Computed values

Calculations on TiPN$_3$ [C2/c] with HSE06 yield a calculated E$_g$^dir of 2.54 eV. Calculations on K3Co(OH)6 [R-3c] with HSE06 yield a calculated E$_g$^dir of 5.17 eV. Calculations on CuPb$_4$NaTe$_5$ [I$\bar{4}$] with HSE06 yield a calculated E$_g$^dir of 1.46 eV. With HSE06, we obtain for genthelvite (Be$_3$Zn$_4$Si$_3$O$_{12}$S) a calculated E$_g$^dir of 5.90 eV. Calculations on Hg$_2$Te$_2$SO$_8$ [C2/c] with HSE06 yield a calculated E$_g$^dir of 4.17 eV, a calculated band gap with SOC of 4.15 eV, a D$_{calc}$ of 4.97 g/cm3 and an energy above the convex hull of competing phases of 46 meV/atom. Calculations on α-BiBO with HSE06 yield a calculated E$_g$^dir of 5.88 eV. With HSE06, we obtain for KNO [P$\bar{1}$] a calculated E$_g$^dir of 3.94 eV. Calculations on SrRbAs [F$\bar{4}$3m] with HSE06 yield a calculated E$_g$^dir of 1.97 eV, a D$_{calc}$ of 3.53 g/cm3 and an energy above the convex hull of competing phases of 153 meV/atom. Calculations on bismuth sulfide bromide (BiSBr) [Pnma] with HSE06+D3 yield a calculated E$_g$^dir of 2.84 eV, a D$_{calc}$ of 6.87 g/cm3 and an energy above the convex hull of competing phases of -42 meV/atom. Experiment gives BiSBr (Pnma) a density of 6.83 g/cm³ (298 K, X-ray). Experiment gives BiSBr (Pnma) a smallest direct gap of 2.03 eV (film, photothermal deflection spectroscopy). With HSE06, we obtain for SrP [P-62m] a calculated E$_g$^dir of 1.84 eV. Calculations on KScO2 [P63/mmc] with HSE06 yield a calculated E$_g$^dir of 6.03 eV. Calculations on TiBeCs$_2$O$_4$ [Imm2] with HSE06 yield a calculated E$_g$^dir of 5.49 eV. Calculations on Bi2ScGaO6 [R3] with HSE06 yield a calculated E$_g$^dir of 4.45 eV and a D$_{calc}$ of 8.00 g/cm3. With HSE06, we obtain for gallium germanium telluride (GaGeTe) [R$\bar{3}$m] a calculated E$_g$^dir of 0.56 eV. Calculations on GeSi2 [Cmc21] with HSE06 yield a calculated E$_g$^dir of 1.27 eV, a D$_{calc}$ of 3.41 g/cm3 and an energy above the convex hull of competing phases of 25 meV/atom. Calculations on Pb$_4$BaSe$_5$ [I4/mmm] with HSE06 yield a calculated E$_g$^dir of 1.30 eV. Calculations on InTiNbN4 [Cmc21] with HSE06 yield a calculated E$_g$^dir of 1.57 eV. Calculations on NaCaAs [P4/nmm] with HSE06 yield a calculated E$_g$^dir of 1.60 eV. With r2SCAN+rVV10, we obtain for InSiHS [P$\bar{3}$m1] a calculated E$_g$^dir of 0.92 eV. Calculations on PbNa$_4$Sb$_2$ [R$\bar{3}$m] with HSE06 yield a calculated E$_g$^dir of 0.98 eV. With HSE06, we obtain for CaRaGe [P4/nmm] a calculated E$_g$^dir of 0.44 eV. Calculations on Cs2LiTlF6 [R-3m] with HSE06 yield a calculated E$_g$^dir of 5.46 eV. Calculations on Sr3SnCl8 [I4/mmm] with HSE06 yield a calculated E$_g$^dir of 5.06 eV. With HSE06, we obtain for indium antimonate (InSbO$_4$) [Cmmm] a calculated E$_g$^dir of 2.49 eV. Calculations on SrSn3Se4 [R3m] with HSE06 yield a calculated E$_g$^dir of 0.41 eV. With HSE06, we obtain for lithium uranate (Li$_2$UO$_4$) [C2/m] a calculated E$_g$^dir of 3.87 eV. Calculations on gallium(III) chloride (GaCl$_3$) [C2/m] with HSE06 yield a calculated E$_g$^dir of 5.65 eV. With HSE06, we obtain for 2H-tungsten diselenide a calculated E$_g$^dir of 1.93 eV. As measured, it has a smallest direct gap of 1.73 eV (2H). With HSE06, we obtain for KInSnTe4 [I222] a calculated E$_g$^dir of 1.22 eV. With HSE06, we obtain for α-yttrium sulfide fluoride a calculated E$_g$^dir of 2.28 eV. Calculations on Tl4WMoO8 [P1] with HSE06 yield a calculated E$_g$^dir of 4.21 eV and a calculated band gap with SOC of 3.79 eV. Calculations on Na$_2$GeSeCl$_2$ [Pmn2$_1$] with r2SCAN+rVV10 yield a calculated E$_g$^dir of 0.94 eV.